Calculated properties

We ran r²SCAN+rVV10 on cubic anhydrous magnesium chloride (MgCl<sub>2</sub>) (#229) and found that its mean atomic volume is 29.1 Å^3/atom. Measurements on MgCl2 (P-3m1) find a volume of 22.68 Å³/atom (diffraction).
We ran r²SCAN+rVV10 on hexagonal Cr<sub>5</sub>Ge<sub>3</sub>C (#193) and found that its maximum atomic magnetic moment μ<sub>max</sub> is 2.63 μB, its magnetization is 0.90 T, its spin polarization ratio at the Fermi energy (absolute value) is 72 % and its energy change from FM to the most stable non-FM ordering is -15 meV per magnetic atom.
We ran the study of a defect (r²SCAN+rVV10, against HSE06's band edges) on a Sb atom occupying a S lattice site in monoclinic AgGaTeS (#9) and found that its ΔH<sub>f</sub> of the defect at E<sub>F</sub> = E<sub>VBM</sub> + E<sub>g</sub>/2 in its most favorable growth limit is 1.01 eV.
When monoclinic Ag<sub>2</sub>GeSeS<sub>2</sub> (#9) is calculated with HSE06, the calculated minimum vertical gap between the valence and conduction bands is 1.59 eV and the calculated E<sub>gap</sub> with SO coupling is 1.33 eV.
We ran r²SCAN+rVV10 on monoclinic AgGa<sub>2</sub>AsSe<sub>2</sub> (#9) and found that its magnetization M is 0.00 μB/atom.
We ran BEEF-vdW, on RPBE's structures on the (110) cubic Ta<sub>3</sub>Ga<sub>2</sub> surface (#213) (slab: large) and found that its H adsorption energy (BEEF-vdW) is -0.80 eV.
When monoclinic CuSn<sub>2</sub>As<sub>3</sub> (#9) is calculated with PBEsol, the calculated band-gap energy is 0.00 eV.
When the (013) surface of Li3Zn2Ga9 (Immm) is calculated with r2SCAN (remark: on (013), O next to Li, H to Ga), the ΔE‡_diss(H<sub>2</sub>O*, r²SCAN) is 0.38 eV and the r2SCAN transition-state energy for H<sub>2</sub>O dissociation is -0.355 eV.